| compound | space group | case | method | remark | result | measured |
|---|---|---|---|---|---|---|
| tetragonal CoPt2Fe | No. 119 | - | EAM (force field) | - | lowest optical phonon at the zone centre (negative if imaginary) 125.1 cm⁻¹ | - |
| In3As2Sb | P3m1 | - | PET-OMat-S (machine-learned potential) | - | volume 31.9 Å³/atom | - |
| hexagonal Li3N | No. 191 | -1% isotropic strain within the (0001) plane | GGA-PBE | - | lattice constant a 3.598 Å; lattice constant c 3.869 Å; density 1.333 g/cm³; mean distance to the nearest neighbour 2.006 Å; shortest distance from Li to its first shell of neighbours 1.934 Å; longest distance from Li to its first shell of neighbours 2.077 Å | unstrained Li3N (P6/mmm): density 1.27 g/cm³; unstrained Li3N (alpha, hexagonal, P6/mmm): a = 3.651, c = 3.872 Å (300 K, powder XRD) |
| rhombohedral Rb3Y2P3 | No. 166 | - | WC | doubtful: it includes the strain energy of another functional's geometry | energy of formation -0.45 eV/atom | - |
| InB2N3 | - | atomically thin sheet, uniaxially strained in-plane by +1.5%, normal to a shortest lattice vector | LAK | - | ionization energy 5.33 eV | - |
| MgZnCl4 | - | sheet | LDA | - | ionization energy 8.13 eV | - |
| tetragonal Sn5Cd3O8 | No. 99 | constrained to the Sn5Zn3O8 lattice | LDA+U | - | density of states within about 0.4 eV of the Fermi level 0.240 states/eV per atom | - |
| rhombohedral B13N2 | No. 166 | pressurized to 8 GPa | GGA-PBEsol | - | volume 6.9 Å³/atom | B13N2 (R-3m) at ambient pressure: volume 7.00 Å³/atom (297 K, diffraction) |
| YInGa4N6 | Cm | - | PET-MAD-S 1.6+D3(BJ) (machine-learned potential) | - | energy of formation -0.79 eV/atom | - |
| trigonal ordered AlTe0.375Se0.375S0.25 | No. 156 | - | HSE06@PBE | - | calculated band gap 1.31 eV | - |
| tetragonal BaMoS4 | No. 88 | uniaxial [001] strain of -2% | r²SCAN | - | mean electron mass 1.24 m_e | - |
| orthorhombic FeAsO4 | No. 63 | - | r²SCAN | - | net moment 0.83 μB/atom | - |
| monoclinic GeHf2N4 | No. 11 | - | GGA-PBE | - | volume 14.9 Å³/atom | - |
| orthorhombic EuY2ReC7 | No. 63 | - | PBE+U | - | volume 13.1 Å³/atom | - |
| trigonal Cd6SeTe5 | No. 156 | - | mBJ | - | calculated band gap 1.57 eV | - |
| orthorhombic MnFe2Co | No. 47 | uniaxial [100] strain of -0.75% | GGA-PBEsol | - | volume 10.9 Å³/atom | - |